[mTASK] CuPO4 in I-4: calculated lowest direct band-gap energy E_dir = 1.200 eV
[r2SCANh] ordered Sc0.5Al0.5N in R-3m, rhombohedral, -2.4% [11-20] uniaxial strain: calculated lowest direct band-gap energy E_dir = 3.704 eV
[evGW0@r2SCAN] MgSc2SiO6 in R3, rhombohedral: calculated lowest direct band-gap energy E_dir = 7.924 eV
[DD-PBE0] TlPN2 in Fd-3m, on the lattice of CsPN2: calculated lowest direct band-gap energy E_dir = 1.980 eV
[DFT-LDA] BaWO4 in I41/amd, tetragonal: calculated lowest direct band-gap energy E_dir = 4.475 eV
[GW (G0W0@r2SCAN)] ordered SrS0.25Se0.75 in R-3m, rhombohedral: calculated lowest direct band-gap energy E_dir = 4.373 eV
[HSE06 hybrid DFT] ZnSe in R3m, rhombohedral, under biaxial strain of -2% in the (0001) plane: calculated lowest direct band-gap energy E_dir = 2.391 eV, strain energy = 7.701 meV/atom, average of the two in-plane principal stresses (tension taken as positive) = -2.730 GPa [experiment: unstrained ZnSe (sphalerite, F-43m): band gap = 2.58 eV (at Γ)]
[GW (G0W0@r2SCAN)] ordered Cd0.5Zn0.5Te in Pmm2, orthorhombic, under biaxial strain of +1% in the (001) plane: calculated lowest direct band-gap energy E_dir = 1.883 eV
[r2SCAN meta-GGA] ordered Al0.25In0.75P in P-43m, cubic, -1% [111] uniaxial strain: calculated lowest direct band-gap energy E_dir = 1.666 eV [experiment: Al0.25In0.75P (alloy, P63mc): band gap = 2.05 eV (nanostructure, 300 K, cathodoluminescence)]
[DD-r2SCANH] Ga3AlPAs3 in Pmm2, orthorhombic, +1.5% [010] uniaxial strain: calculated lowest direct band-gap energy E_dir = 1.796 eV
[PBE0] NaSe in P63/mmc, hexagonal: calculated lowest direct band-gap energy E_dir = 2.114 eV
[r2SCAN meta-GGA] K2AgIrCl6 in P-3m1, trigonal, [1-100] axis strained by +1%, remaining dimensions unchanged: calculated lowest direct band-gap energy E_dir = 2.279 eV
[r2SCAN+D3(BJ)] Mg2Al2Te4Se in P-3m1, trigonal, [1-100] axis strained by +1%, remaining dimensions unchanged: calculated lowest direct band-gap energy E_dir = 1.450 eV
[BLYP] MgMoN2 in P63/mmc, +1.6% uniaxial strain along [11-20], other dimensions held: calculated lowest direct band-gap energy E_dir = 1.522 eV
[CAM-B3LYP] Cs5CuSb2 in R-3m, rhombohedral: calculated lowest direct band-gap energy E_dir = 4.224 eV
[DFT-LDA] ZrGe2O6 in P-31m, trigonal: calculated lowest direct band-gap energy E_dir = 3.642 eV
[revTPSS] Ag2InAlSe4 in I-4, tetragonal: calculated lowest direct band-gap energy E_dir = 0.771 eV
[GW (G0W0@r2SCAN)] SrInGaSnO6 in R3, rhombohedral: calculated lowest direct band-gap energy E_dir = 3.693 eV
[SOGGA] ceria (CeO2) in Fm-3m, cubic, +0.75% [001] uniaxial strain: calculated lowest direct band-gap energy E_dir = 2.067 eV [experiment: unstrained CeO2 (fluorite, Fm-3m): smallest direct gap = 3.37 eV (powder, diffuse reflectance)]
[PBEsol+U] TiSnO4 in Cmmm, orthorhombic: calculated lowest direct band-gap energy E_dir = 1.910 eV
[PBEsol0] Y4InAl2N7 in R3m, rhombohedral: calculated lowest direct band-gap energy E_dir = 3.097 eV
[HSE06 hybrid DFT] chalcopyrite AgAlS2, -2% [001] uniaxial strain: calculated lowest direct band-gap energy E_dir = 3.204 eV [experiment: unstrained AgAlS2 (chalcopyrite, I-42d): band gap = 3.13 eV]
[HLE17] In2C3N6 in C2/m, on the lattice of Y2C3N6: calculated lowest direct band-gap energy E_dir = 0.894 eV
[HSE06 hybrid DFT] BeCd4Se5 in I-4, at 2 GPa: calculated lowest direct band-gap energy E_dir = 2.029 eV